DFT results

With DFT-r2SCAN, we obtain for a neutral missing Au atom in BiAuPdPt (F-43m, cubic) (32-atom supercell) a mean density of states in a window of roughly ±0.4 eV centred on E$_F$ of 0.386 states/eV per atom.

With DFT-r2SCAN, we obtain for a Mg substitutional on Sn in chalcopyrite SnCdAs$_2$ (site fraction 1/8) a calculated HOMO-LUMO energy gap ΔE$_{HL}$ of 0.000 eV.

With DFT-HSE06, we obtain for neutral Ta on the Na site (4-fold site) in TaNaO$_3$ (Cmcm, orthorhombic) (40-atom supercell) (remark: doubtful: the moment doesn't fit the electron count, so bands are partly filled on this k-mesh) a calculated largest gap near E$_F$ of 3.043 eV, a calculated HOMO-LUMO energy gap ΔE$_{HL}$ of 0.000 eV, a net magnetic moment of the simulation cell (spin only) of 1.5 μ_B and a largest local magnetic moment (spin contribution) of 1.364 μ_B. When undoped TaNaO3 (orthorhombic, Pnma) is measured, the band gap is 4.1 eV (direct).

With SCAN+rVV10, we obtain for PbHgTe$_2$ (P4/mmm, tetragonal) an enthalpy of mixing ΔH$_{mix}$ from the Fm-3m end members PbTe and HgTe of 66.70 meV atom⁻¹.

Calculations on a neutral missing Ge atom (site 2 of 4) in Ge$_4$Si$_{11}$C (Cm, monoclinic) (32-atom supercell) with DFT (LDA) yield a mean density of states in a window of roughly ±0.4 eV centred on E$_F$ of 0.172 states/eV per atom.

With DFT-r2SCAN, we obtain for a neutral missing Ti atom (next to 12 Ti) in AlTi$_7$ (Fm-3m, cubic) (32-atom supercell, Al-rich conditions) a formation energy of 1.78 eV.

With DFT-r2SCAN, we obtain for InAuTe$_2$ (100) (P2$_1$, monoclinic) (13.7 Å slab) an ionization potential of 5.29 eV.

Calculations on a Ge substitutional on Al (site 3 of 5) in Al$_7$MgSr$_2$ (P-4m2, tetragonal) (site fraction 1/28) with HSE12s yield a mean density of states in a window of roughly ±0.4 eV centred on E$_F$ of 0.213 states/eV per atom.

With MACE-MPA-0 (machine-learned potential), we obtain for PtZrGe (001) (Pnma, orthorhombic) (7.7 Å slab) a γ$_{surf}$ of 1.85 J/m^2.

With DFT-HSE06, we obtain for a Ni substitutional on Ge in C38-type AlMnGe (with 12.5% nickel) a mean density of states in a window of roughly ±0.4 eV centred on E$_F$ of 0.322 states/eV per atom, a spin polarization near E$_F$ of -28.90 %, a net magnetic moment of the simulation cell (spin only) of 26.25 μ_B and a largest local magnetic moment (spin contribution) of 3.485 μ_B.

With DFT-r2SCAN, we obtain for a (0001) film of NiLi$_2$O$_2$ (~10 Å thick) a calculated band gap of 2.12 eV.

With DFT-PBEsol, we obtain for BaV2O6 (C222) a unit cell dimension a of 8.423 Å, a b lattice parameter of 12.62 Å and a unit-cell parameter c of 7.882 Å. Experimentally, it has a = 8.48, b = 12.61, c = 7.92 Å (synchrotron powder X-ray diffraction, on the paper's own axes).

Calculations on AgAuSb (110) (F-43m, cubic) (9.1 Å slab) with DFT-PBEsol yield a γ$_{surf}$ of 0.62 J/m^2.

Calculations on Al$_3$ZnSc$_2$ (10-10) (P6$_3$/mmc, hexagonal) (13.8 Å slab) with DFT-r2SCAN yield an average distance from each atom to its closest neighbor of 2.761 Å, a vertical distance between the film's topmost and bottommost nuclei of 12.68 Å and a min. internuclear distance of 2.502 Å.

With DFT-r2SCAN, we obtain for a neutral missing Si atom (site 6 of 6) in Sn$_2$Si$_6$C$_5$Ge$_3$ (Pm, monoclinic) (32-atom supercell) (remark: doubtful: the result may have an error that comes from the set-up or the analysis) a mean outward NN displacement Δr around the defect of 0.109 Å.

With r²SCAN+SOC, we obtain for Ag$_2$Au (I4$_1$/amd, tetragonal) a mean density of states in a window of roughly ±0.4 eV centred on E$_F$ of 0.289 states/eV per atom.